intermetallic BaIrGa$_3$ (Cmcm) | DFT (r2SCAN) | atomic volume: 22.1 Å³ per atom
intermetallic Co$_3$Ni (P6$_3$/mmc) | DFT (r2SCAN) | atomic volume: 10.6 Å³ per atom
Pt3BiSbSe2 (C2/m) | DFT (r2SCAN) | atomic volume: 22.1 Å³ per atom
intermetallic Pd$_2$Au$_3$In$_3$ (P$\bar{6}$2m) | r²SCAN+rVV10 | atomic volume: 18.1 Å³ per atom
ordered Ga$_{0.5}$Al$_{0.5}$Sb (R3m) | hybrid DFT (HSE06) | atomic volume: 29.1 Å³ per atom
intermetallic LiRu$_3$Al$_4$ (P4/mmm), without spin polarization | DFT (r2SCAN) | atomic volume: 13.7 Å³ per atom
scandium indium oxide (Sc$_3$InO$_6$) (R$\bar{3}$) | r²SCAN+rVV10 | atomic volume: 12.2 Å³ per atom
ThRuSi3 (I4mm) | DFT (r2SCAN) | atomic volume: 17.7 Å³ per atom
intermetallic Zr$_5$AlPb$_3$ (P6$_3$/mcm) | DFT (r2SCAN) | atomic volume: 22.3 Å³ per atom
erbium iron silicide (Er$_2$Fe$_3$Si$_5$) (P4/mnc) | DFT (r2SCAN) | atomic volume: 14.3 Å³ per atom
ordered Ga$_{0.5}$Al$_{1.5}$O$_3$ (R$\bar{3}$) | r²SCAN+rVV10 | atomic volume: 8.7 Å³ per atom
LiBaN (Pnma) | DFT (r2SCAN) | atomic volume: 18.6 Å³ per atom
nickel gallium germanide (Ni$_2$GaGe$_3$) (C222$_1$) | DFT (r2SCAN) | atomic volume: 14.5 Å³ per atom
intermetallic Ca$_2$Au$_4$Zn$_3$ (Cmce) | DFT (r2SCAN) | atomic volume: 19.3 Å³ per atom
CdAlAsSe (R3m) | DFT (r2SCAN) | atomic volume: 25.4 Å³ per atom
MnPtBe2 (Fm-3m) | DFT (r2SCAN) | atomic volume: 11.0 Å³ per atom
barium vanadium oxide (Ba$_3$VO$_6$) (Cmc2$_1$) | r²SCAN+U | atomic volume: 19.8 Å³ per atom
HgCd2S3 (Cc) | DFT (r2SCAN) | atomic volume: 25.6 Å³ per atom
MoPt2-type VPt$_2$ (Immm) | DFT (r2SCAN) | atomic volume: 14.6 Å³ per atom [observed: volume 14.39 Å³/atom (diffraction)]
Y$_5$AsTe$_4$ (I4/mmm) | r²SCAN+rVV10 | atomic volume: 28.1 Å³ per atom
beryllium arsenide (Ia$\bar{3}$), without spin polarization | DFT (r2SCAN) | atomic volume: 14.9 Å³ per atom
intermetallic V$_3$Mn$_2$Ru (P4/mmm) | DFT (r2SCAN) | atomic volume: 13.4 Å³ per atom
KNaCl2 (R-3m) | DFT (r2SCAN) | atomic volume: 26.4 Å³ per atom
calcium thioaluminate (Fddd) | DFT (r2SCAN) | atomic volume: 21.9 Å³ per atom
CoAg24Sn7 (Imm2) | DFT (r2SCAN) | atomic volume: 18.5 Å³ per atom
Cs$_8$Hg$_7$TiH$_8$F$_{48}$ (Cm) | DFT (r2SCAN) | atomic volume: 16.3 Å³ per atom
intermetallic Y$_2$GaSn (P2$_1$/m) | r²SCAN+rVV10 | atomic volume: 25.4 Å³ per atom
CsCuO2 (Cmcm) | DFT (r2SCAN) | atomic volume: 21.9 Å³ per atom [observed: volume 21.59 Å³/atom (diffraction)]
intermetallic LaPd$_2$Ga$_2$ (P4/nmm) | DFT (r2SCAN) | atomic volume: 19.6 Å³ per atom
intermetallic YPaTc$_2$ (Fm$\bar{3}$m) | DFT (r2SCAN) | atomic volume: 19.9 Å³ per atom
tantalum nickel selenide (TaNi$_2$Se$_2$) (Pnma) | r²SCAN+rVV10 | atomic volume: 17.1 Å³ per atom
Cu$_4$Hg$_8$AuGa$_3$S$_{16}$ (I$\bar{4}$) | DFT (r2SCAN) | atomic volume: 22.2 Å³ per atom